DFT results

When the Pt-Au-Cu-Pd compound Pt2AuCuPd4 in I4/mmm is calculated with r2SCAN meta-GGA (remark: doubtful), the energy of mixing ΔE_mix (reference states: Pt2AuCu5 and Pt2AuPd5, both in space group I4/mmm) is -8.854 meV atom⁻¹.
We ran HSE06 hybrid DFT on a neutral Ti-on-Zr antisite (site 3 of 3) in Zr3TiMoC5 in Cm (30-atom cell) (remark: doubtful: the cells may differ in a second way, such as a distortion that only some of them made, so their differences needn't come from the stated change) and found that its average DOS within approximately ±0.4 eV of the Fermi level is 0.142 states/eV per atom.
When Zn substituting for Sn in UNi4Sn in F-43m (1 in 4) is calculated with DFT (PBEsol), the unit-cell parameter a is 6.900 Å, the doped-site bond distance d_avg, averaged over the 16 nearest neighbours is 2.851 Å and the ΔV_atom/V_atom is -1.962 %.
When the (0 1 0) surface plane of Ga3Al2P2Sb3 in Cm (film thickness 6.2 Å) is calculated with PBEsol+D3(BJ), the VBM depth below vacuum is 4.93 eV.
We ran r2SCAN meta-GGA on Si substituting for Al in InGaAl2N4 in I-42m (1 in 8) and found that its unit-cell parameter a is 4.559 Å, its unit-cell edge length c is 9.083 Å, its doped-site bond distance d_avg, averaged over the 4 nearest neighbours is 1.795 Å and its ΔV_atom/V_atom is 0.027 %.
We ran DFT (PBEsol) on the vanadium arsenide V3As2 in P4/m and found that its average DOS within approximately ±0.4 eV of the Fermi level is 0.813 states/eV per atom, its spin polarisation of the electronic states near the Fermi level is 9.33 % and its maximum local spin moment is 0.904 μ_B.
We ran DFT (PBEsol) on the (101) surface of SrGaAlSe4 in P4/nbm (12.0 Å film) and found that its E_vac − E_CBM is 3.92 eV.
We ran HSE06 hybrid DFT on the (0 1 0) surface plane of Rb2CdSbH in P2_1/m (film thickness 7.1 Å) and found that its computed electronic band gap is 1.51 eV.
We ran DFT (PBEsol) on In8N5P3 in Pm and found that its average DOS within approximately ±0.4 eV of the Fermi level is 0.082 states/eV per atom.
We ran AM05 on Hf substituting for Ti in TiRhCu4 in F-43m (1 in 4) (remark: doubtful: it includes the strain energy of another functional's geometry) and found that its substitution energy is -0.70 eV.
When the (1 0 1) surface plane of Ta-Nb-W compound Ta4NbW in P4/mmm (film thickness 9.3 Å) is calculated with HSE06 hybrid DFT, the average DOS within approximately ±0.2 eV of the Fermi level is 0.824 states/eV per atom.
When the yttrium scandium telluride YScTe in P4/nmm is calculated with HLE17, the average DOS within approximately ±0.2 eV of the Fermi level is 1.004 states/eV per atom.
We ran r2SCAN meta-GGA on the (1 1 0) surface plane of Ba-Zn compound BaZn2 in Imma (film thickness 8.4 Å) and found that its average DOS within approximately ±0.2 eV of the Fermi level is 0.713 states/eV per atom.
When the silver gold gallium fluoride Ag2AuGaF6 in C2/m is calculated with HSE06 hybrid DFT, the computed smallest valence-to-conduction band gap at the same k-point is 3.118 eV.
In the lab, SrTe (Fm-3m) shows an electron affinity of 2.4 eV (temperature dependence of conductivity and thermionic emission). We ran HSE06 hybrid DFT on the (10-10) surface plane of SrTe (strontium telluride) in P6_3/mmc (film thickness 11.9 Å) and found that its E_vac − E_CBM is 3.02 eV.
We ran DFT (PBEsol) on the titanium gallium oxide TiGa3O6 in R3 and found that its average DOS within approximately ±0.4 eV of the Fermi level is 0.348 states/eV per atom, its spin polarisation of the electronic states near the Fermi level is 88.75 %, its maximum local spin moment is 0.593 μ_B and its energy of mixing ΔE_mix (reference states: Ga2O3 and Ti2O3, both in space group R-3c) is 77.40 meV atom⁻¹.